Compound & Space group & Case & measured & Theory & Result \\
\hline
Pt3Zn3Sb2 & Pmm2 & at 4 gigapascals & - & PBEsol & unit cell dimension a 4.779 Å; b-axis lattice constant 6.048 Å; c 4.539 Å; density ρ 12.97 g cm⁻³; mean nearest-neighbour (NN) spacing 2.623 Å; shortest center-to-vertex distance in the Zn coordination polyhedron 2.561 Å \\
cubic Laves phase Au2Pb & - & - & volume = 20.75 Å³/atom (diffraction) & r²SCAN & atomic volume 22 Å^3/atom \\
ordered Hg0.5Mg0.5CO3 & R-3 & - & - & revPBE & electron band mass 0.98 m_0 \\
ZrGeSiO6 & P2 & at 10 GPa & - & PET-OMat-S (machine-learned potential) & atomic volume 17 Å^3/atom \\
WTeMo2O12 & I4mm & +1% biaxial strain in the (001) plane & - & SevenNet-l3i5 (machine-learned potential) & E(ε) − E(0) 4.319 meV per atom; mean in-plane normal stress in the tension-positive convention 4.738 GPa \\
In2AlAs3 & Pm & uniaxially strained by -2.4% along [100] & - & PBEsol & calculated electronic band gap 0.3 eV \\
ordered CuIn0.5Ga0.5Se2 & Fmm2 & - & - & MACE-MPA-0 (machine-learned potential) & atomic volume 24 Å^3/atom \\
PtSi4 & P4/nbm & -1.5% uniaxial strain along [100] & - & PBE & c 4.639 Å; density ρ 6.718 g cm⁻³; mean nearest-neighbour (NN) spacing 2.500 Å; shortest center-to-vertex distance in the Si coordination polyhedron 2.500 Å; longest Si bond length in the first coordination shell 3.155 Å; mean lateral strain ε_lat 0.540 % \\